Computed values

Ag3 La4 Rh1 (Pmm2), biaxially strained by -2.25% in the (100) plane by HSE -> V/N 27.6 Å^3/atom
Nb6FeRh (Pm-3) by BEEF-vdW -> V/N 16.8 Å^3/atom
Au1 In1 Pd2 (P4/mmm) by r²SCAN -> V/N 16.6 Å^3/atom
As3 Pb1 Pd4 Sr2 (P-4m2), biaxially strained by -1.5% in the (110) plane by MS-B86bl -> V/N 20.9 Å^3/atom
C2 N4 O4 S3 (C2/c) by HSE06+D3 -> V/N 15.7 Å^3/atom; vs expt.: volume 15.61 Å³/atom (293 K, diffraction)
Co1 N1 (F-43m) by rSCAN -> V/N 9.4 Å^3/atom
Ag1 Al5 Ir1 Y1 (C2/m) by GGA-PBEsol -> V/N 17.9 Å^3/atom
O8 P2 Rb1 Ta1 (C2/m) by GGA-PBEsol -> V/N 16.0 Å^3/atom
HgCoC4N4Se4 (I-4), +0.8% biaxial strain in the (001) plane by r²SCAN (remark: doubtful: it relaxed to a cell whose proportions differ from the given one's by over 8%) -> V/N 22.1 Å^3/atom; vs expt.: unstrained HgCoC4N4Se4 (I-4): volume 21.00 Å³/atom (213 K, diffraction)
Al1 Cu2 Ga1 Se4 (I-4) by GGA-PBEsol -> V/N 21.4 Å^3/atom
Ag2 F8 Sb1 (C2/m) by rev-vdW-DF2 -> V/N 14.9 Å^3/atom
Hf1 S1 Se1 (P6$_{3}$mc) by r²SCAN+rVV10 -> V/N 24.0 Å^3/atom
As2 O7 Si1 (P6$_{3}$/m) by r²SCAN -> V/N 12.9 Å^3/atom
Ga1 Ni1 Ta1 (Cmcm), biaxially strained by -1% in the (010) plane by MACE-MPA-0 (machine-learned potential) -> V/N 14.4 Å^3/atom
Au2 Nb1 Se1 (R-3m) by vdW-DF3-opt2 -> V/N 20.6 Å^3/atom
TiSeS (P-4m2) by rev-vdW-DF2 -> V/N 25.7 Å^3/atom
Al2 As3 In2 P1 (Cmm2), biaxially strained by +3% in the (001) plane by mBEEF -> V/N 25.5 Å^3/atom
Ge1 Ni1 Zr1 (P4/nmm), under an applied pressure of 10 GPa by GGA-PBEsol -> V/N 14.6 Å^3/atom
Cu1 O6 V2 (P-1), biaxially strained by -0.8% in the (001) plane by PET-OMat-S (machine-learned potential) -> V/N 13.6 Å^3/atom
tetragonal rutile VO$_{2}$ by r²SCAN -> V/N 9.8 Å^3/atom; vs expt.: volume 9.77 Å³/atom (diffraction)
As4 Hg1 Mg1 Pb2 (I-4) by HSE -> V/N 29.5 Å^3/atom
C1 Ge7 (Pmm2), biaxially strained by +1% in the (010) plane by GGA-PBEsol -> V/N 20.1 Å^3/atom
Hf3 N8 Si3 (R3), biaxially strained by +1.5% in the (0001) plane by GGA-PBEsol -> V/N 11.8 Å^3/atom
CoNiAgCu (Pmm2) by EAM (force field) -> V/N 13.1 Å^3/atom
Ga1 P1 W1 (C2) by GGA-PBEsol (remark: doubtful: it relaxed to a cell whose proportions differ from the given one's by over 8%) -> V/N 13.9 Å^3/atom
GeSb2S4 (I-4m2) by r²SCAN -> V/N 23.0 Å^3/atom
N3 Y4 (R-3m), under an applied pressure of 8 GPa by GGA-PBEsol -> V/N 15.9 Å^3/atom
Cd1 Pb1 Se2 (P3m1), under an applied pressure of 4 GPa by HSE -> V/N 30.8 Å^3/atom
CrMoO6 (P4/mmm), at 5 GPa by r²SCAN -> V/N 12.4 Å^3/atom
La2 N2 Se2 Ti1 (I4/mmm) by GGA-PBEsol -> V/N 18.2 Å^3/atom
Br3 Np1 (P6$_{3}$/m) by HSE -> V/N 30.4 Å^3/atom; vs expt.: volume 29.73 Å³/atom (diffraction)
Co5 Ir1 Ta1 Ti1 (Pmm2) by r²SCAN -> V/N 12.0 Å^3/atom